First-principles data

CoVAl [I4mm], on the lattice of CoFeAl; GGA-PBEsol; average nearest-neighbour interatomic distance: 2.405 angstrom; average distance from the V site to its 14 nearest neighbors: 2.626 angstrom
NiIrCu6 [P4/mmm]; PET-OMat-S (machine-learned potential); bulk modulus B0: 172 GPa
Mn₂FeGaN [P4/mmm]; HSE06; total magnetic moment per atom: 2.01 Bohr magnetons per atom
Fe2CoGe [F-43m], -1% biaxial strain in the (110) plane; WC; total magnetic moment per atom: 1.24 Bohr magnetons per atom; vs observed: unstrained Fe2CoGe (F-43m): saturation moment per atom = 1.35 μB (polycrystal, 5 K, SQUID magnetometry at 5 T)
BaTa₃O₈ [C2/m]; LDA; electronic density of states near the Fermi level (within about 0.4 eV): 0.389 states/eV per atom
V₆MoRu [P4/mmm]; SevenNet-0 (machine-learned potential); elastic stiffness coefficient c44: 18.42 GPa; Poisson's ratio from the Hill-averaged bulk and shear moduli: 0.451
Sn4C2TeSe [P-6m2]; SevenNet-l3i5 (machine-learned potential) (remark: doubtful: it relaxed to a cell whose proportions differ from the given one's by over 8%); lowest Γ-point phonon frequency excluding acoustic modes (imaginary reported as negative): -116.6 1/cm
GaCdBi₂ [Fm-3m]; HSE12s+SOC; computed band-gap energy: 0.00 eV
Ti4IrCo [P4/mmm], +1.2% shear strain between [100] and [001]; SevenNet-0 (machine-learned potential); elastic strain energy: 0.316 meV/atom; shear stress: 0.565 GPa
ScBi₂S₄ [R-3m]; LDA; electronic density of states near the Fermi level (within about 0.2 eV): 0.425 states/eV per atom
MgGa2O4 [Pnma]; SevenNet-0 (machine-learned potential); G_Hill: 70.01 GPa; aggregate Young's modulus Y (VRH): 184.5 GPa; Poisson's ratio from the Hill-averaged bulk and shear moduli: 0.318; longitudinal sound velocity vl (polycrystalline): 6.906 km/s; polycrystalline transverse sound velocity: 3.569 km/s; Debye temperature derived from elastic moduli: 555.3 K
CaLa₂O₄ [Cmcm]; PBEsol+D3 (remark: doubtful: it includes the strain energy of another functional's geometry); ΔHf: -3.32 eV atom⁻¹
UNi₂B₂C [I4/mmm], +1.5% uniaxial strain along [110]; CHGNet 0.3.0 (machine-learned potential); atomic volume: 10.7 Å³/atom
USn [R-3m], +0.8% uniaxial strain along [0001]; PBEsol+SOC; electronic density of states near the Fermi level (within about 0.2 eV): 2.366 states/eV per atom; largest on-site spin moment: 1.633 Bohr magnetons; maximum on-site orbital magnetic moment (absolute value): 0.796 Bohr magnetons
CrInAl₂ [I4/mmm]; PET-OMat-S (machine-learned potential); Debye temperature derived from elastic moduli: 392.5 K
AlBAs₂ [Cm]; PET-OMAD-S (machine-learned potential); atomic volume: 18.1 Å³/atom
Hf₂InC MAX phase; r²SCAN; atomic volume: 17.5 Å³/atom
SnZrO₃ [Amm2]; HSE06; atomic volume: 14.5 Å³/atom
Mn2PtPdNi2 [P4/mmm], at 4 GPa; HSE06; electronic density of states near the Fermi level (within about 0.2 eV): 0.339 states/eV per atom; electron spin polarization in an energy window around EF: -40.19 %; largest on-site spin moment: 4.206 Bohr magnetons
Sr₂Pd₂Ag [C2/c]; LDA; atomic volume: 22.5 Å³/atom
Cs2PoI6 [Fm-3m], +3% biaxial strain in the (110) plane; optB88-vdW; elastic strain energy: 6.400 meV/atom; direction-averaged in-plane stress σip (positive for tension): 0.677 GPa
PbS [Amm2], +1.5% biaxial strain in the (001) plane; sX-LDA; computed band-gap energy: 0.43 eV; vs observed: unstrained PbS (phase not stated): band gap = 0.4 eV (195 K)
Fe₃Pt₂PdNi₆ [Pmm2]; HSE06; total magnetic moment per atom: 1.37 Bohr magnetons per atom
C₈H₇BrO₂Ru [P-1], at 4 GPa; vdW-DF2; computed band-gap energy: 2.12 eV
wurtzite GaAs; r2SCAN+D4; electron band mass: 0.06 m_0; vs observed: GaAs (zincblende, F-43m): electron mass = 0.068 m_e (300 K)
Y₂SeO₆ [I-42m]; LDA; electron band mass: 0.68 m_0
Ir₇Al₃ [C2/m]; MACE-MPA-0 (machine-learned potential); ΔHf: -0.45 eV atom⁻¹
Zr4In2AlGa [Cmmm]; optB88-vdW; computed band-gap energy: 0.00 eV
BaSr2Lu2O6 [I4/mmm]; SCAN+rVV10; electron band mass: 1.12 m_0
Hg₃Be₅S₇Se [P3m1]; BEEF-vdW (remark: doubtful: it includes the strain energy of another functional's geometry); ΔHf: -0.52 eV atom⁻¹
Cu₃P [Pm-3m]; PET-OMat-S (machine-learned potential) (remark: doubtful: the cell is unstable against strain in DFT); elastic stiffness coefficient c11: 179.5 GPa; elastic stiffness coefficient c12: 8.59 GPa; elastic stiffness coefficient c44: -3.11 GPa
CaAsP2 [P-1]; B1WC; computed smallest valence-to-conduction band gap at the same k-point: 1.614 eV